| formula | symmetry | case | expt. | functional | remark | V/N [Å3/atom] |
|---|---|---|---|---|---|---|
| ReMo₂NbS₈ | #156 | -3% (0001) biaxial strain | - | rev-vdW-DF2 | - | 17.2 |
| tetragonal rutile tin dioxide | - | - | volume = 11.97 Å³/atom (diffraction) | GGA-PBEsol | - | 12.2 |
| ZrHfCl₈ | #2 | -1.2% (100) biaxial strain | - | PET-MAD-S 1.6+D3(BJ) (machine-learned potential) | - | 27.0 |
| rock-salt InN | Fm-3m | +0.8% uniaxial strain along [001] | unstrained InN (P63mc): volume = 15.39 Å³/atom (diffraction) | MACE-MPA-0 (machine-learned potential) | - | 13.0 |
| Cu2CdSnO4 | P-3m1 | - | - | GGA-PBEsol | - | 14.4 |
| In₃AlO₆ | #146 | +1.6% (0001) biaxial strain | - | GGA-PBE | - | 12.1 |
| Co3Pt | Pm-3m | at 5 GPa | - | EAM (force field) | - | 11.6 |
| silica (SiO₂) | #139 | +0.5% (001) biaxial strain | unstrained SiO2 (P3121): volume = 12.58 Å³/atom (diffraction) | Vashishta (force field) | - | 17.5 |
| In3Na5O4 | Pmm2 | -1% uniaxial strain along [010] | - | revPBE | - | 19.6 |
| PbCsCl₂Br | #123 | - | - | PET-OMAD-S+D3(BJ) (machine-learned potential) | - | 35.7 |
| AlInSe₃ | #167 | - | - | GGA-PBE | - | 23.6 |
| hexagonal NiSe | P63/mmc | - | volume = 15.55 Å³/atom (diffraction) | GGA-PBEsol | - | 14.7 |
| Sn₂CuAg₂Ni₃ | #25 | +3% (001) biaxial strain | - | GGA-PBEsol | - | 14.5 |
| InLiNa₂F₆ | #225 | - | - | r²SCAN | - | 13.0 |
| SnGe | R3m | +3% biaxial strain in the (0001) plane | - | GGA-PBEsol | - | 30.0 |
| VMoS₄ | #187 | - | - | rev-vdW-DF2 | - | 17.4 |
| VTaN₂ | #25 | -3% uniaxial strain parallel to [100] | - | PET-OMAD-S (machine-learned potential) | - | 9.4 |
| Ti₂BiKO₆ | #38 | - | - | GGA-PBE | - | 12.7 |
| SnSi₂O₆ | #5 | -0.8% (001) biaxial strain | - | rigid-ion Morse (force field) | doubtful: it relaxed to a cell whose proportions differ from the given one's by over 8% | 14.6 |
| Pt₂PdRuGe₄ | #6 | - | - | SCAN | - | 15.6 |
| Pb₂ScSbO₆ | #225 | - | - | DFT-LDA | - | 12.9 |
| In₂Ni₉Au | #65 | under 6 GPa pressure | - | GGA-PBE | - | 12.5 |
| ZrSnS₂ | #166 | under 2 GPa pressure | - | GGA-PBEsol | - | 20.7 |
| Ni₃PdCo₂Fe₂ | #25 | +3% (001) biaxial strain | - | MACE-MPA-0 (machine-learned potential) | - | 12.2 |
| Mg2Be2TeSe3 | R3m | - | - | PET-OMat-S (machine-learned potential) | - | 23.5 |
| rock-salt tin telluride | #225 | - | volume = 31.55 Å³/atom (diffraction) | rSCAN | - | 32.4 |
| GaMg₆LiO₈ | #123 | - | - | PET-OMat-S+D3(BJ) (machine-learned potential) | - | 9.3 |
| Ni₂Pt₂SiGe₃ | #6 | -0.5% uniaxial strain parallel to [001] | - | GGA-PBEsol | - | 14.3 |
| Zn₂CdS₂Se | #44 | - | - | GGA-PBEsol | - | 21.9 |
| LaNbSe4 | P-4m2 | at 1.5 GPa | - | GGA-PBEsol | - | 24.5 |
| SrCaSn2O6 | Fm-3m | at 7.5 GPa | - | r²SCAN | - | 12.7 |
| Al₂Ga₂Sb₃P | #156 | - | - | PET-OMat-S (machine-learned potential) | - | 27.6 |